r²SCAN+rVV10 run on (331) cubic HgIrGd2 surface in #225 finished: surface energy per unit area = 1.17 J/m2
r2SCAN run on tetragonal CoV2Ti2 in #139 (remark: the magnetic order is undecided) finished: largest local moment = 1.20 Bohr magnetons, magnetic polarization J = 0.00 T, absolute DOS spin polarization at EF = 0.00 %, energy gain of the FM state over the most stable alternative spin configuration = -4 meV per magnetic atom
r2SCAN run on rhombohedral GaCo4Ge3 in #146 finished: bulk elastic modulus = 172 GPa
r2SCAN run on (111) cubic ordered GaSb0.25As0.75 surface in #215 (remark: may be polar) finished: surface energy per unit area = 0.86 J/m2
the RPA on formation and cohesion (on r²SCAN's orbitals) run on cubic Ir6Y2B in #225 finished: RPA cohesive energy = 7.10 eV/atom, random-phase-approximation (RPA) formation energy = -0.697 eV/atom
r²SCAN+U run on tetragonal Cr2Sr3O6 in #139 finished: calculated minimum direct energy gap = 0.48 eV
r2SCAN run on orthorhombic Y3Ge7 in #65 finished: magnetic moment = 0.00 μB per atom
r2SCAN run on D023 Pd3Mn in #139 finished: crystallographic density Dx = 10.46 g/cm^3, E_hull (compound itself excluded from the hull) = -4 meV atom⁻¹, cohesive energy Ec = 4.25 eV/atom, D(EF) = 0.77 per eV per atom
r2SCAN run on tetragonal PbSiO4 in #82 finished: bulk elastic modulus = 20 GPa
the Wannier-Mott model (on r²SCAN's masses and permittivity) run on orthorhombic Ga4SrSe7 in #31 (remark: by the Wannier-Mott model) finished: calculated exciton binding energy included in the optical gap = 0.07 eV
r²SCAN+rVV10 run on zinc-blende GeSi in F-43m finished: bulk elastic modulus = 86 GPa
r²SCAN+rVV10 run on triclinic BaSiTe3 in #2 finished: volume = 35.6 Å^3/atom
r2SCAN run on orthorhombic Ni2La3Ge2 in #71 finished: crystallographic density Dx = 6.80 g/cm^3, E_hull (compound itself excluded from the hull) = 38 meV atom⁻¹, cohesive energy Ec = 4.81 eV/atom, D(EF) = 0.82 per eV per atom
PBEsol run on Sm2FeGe4 in Amm2, (113) surface finished: surface energy per unit area = 1.20 J/m2
PBEsol run on Mg2VN3 in Cmc21 finished: bulk elastic modulus = 121 GPa
HSE06 run on orthorhombic KCsTe3 in #36 finished: calculated E_gap = 1.07 eV
r²SCAN+rVV10 run on Ca4Sb2Te in I-42d finished: volume = 30.0 Å^3/atom
AFQMC on cohesion (with the RPA's size correction) run on chalcopyrite CuBS2 finished: AFQMC cohesive energy = 4.424 eV/atom, relative correlation contribution to the cohesive energy = 44 %
PBEsol+DMFT at 600 K with a fixed double counting, paramagnetic run on trigonal CuCoMnGe2 in #156, double counting: fixed, bands: pbesol, kelvin: 600 finished: calculated paramagnetic-phase band gap from dynamical mean-field theory = 0.0 eV, DMFT persistent local moment = 3.17 Bohr magnetons, instantaneous on-site magnetic moment m_inst (DMFT) = 3.398 Bohr magnetons
r²SCAN+U run on orthorhombic MnTbO3 (remark: 4f levels left out) finished: calculated E_gap = 0.51 eV; vs measured: smallest direct gap = 1.7 eV (single crystal, 295 K, ellipsometry)
r²SCAN+rVV10 run on (001) orthorhombic SrO2H2 surface in #62 finished: surface energy per unit area = 0.54 J/m2
r2SCAN run on (100) tetragonal Cu2LiP2 surface in #139 finished: surface energy per unit area = 0.80 J/m2
r2SCAN run on monoclinic In2MgTe2Se2 in #5 finished: bulk elastic modulus = 27 GPa
r2SCAN run on hexagonal Sn2Al6Fe in #189 finished: magnetic moment = 0.00 μB per atom